DFT results

crystal & space group & system & functional & remark & result & experiment \\
\hline
Ti2CoRhCu2 & No. 38 & 1/1 superlattice & vdW-DF2 & doubtful: it includes the strain energy of another functional's geometry & ΔE$_{f}$ -0.31 eV per atom & - \\
A-type Y$_{2}$O$_{3}$ & - & - & SevenNet-0 (machine-learned potential) & - & average volume per atom 13.9 Å3/atom & Y2O3 (Ia-3): volume 14.87 Å³/atom (diffraction) \\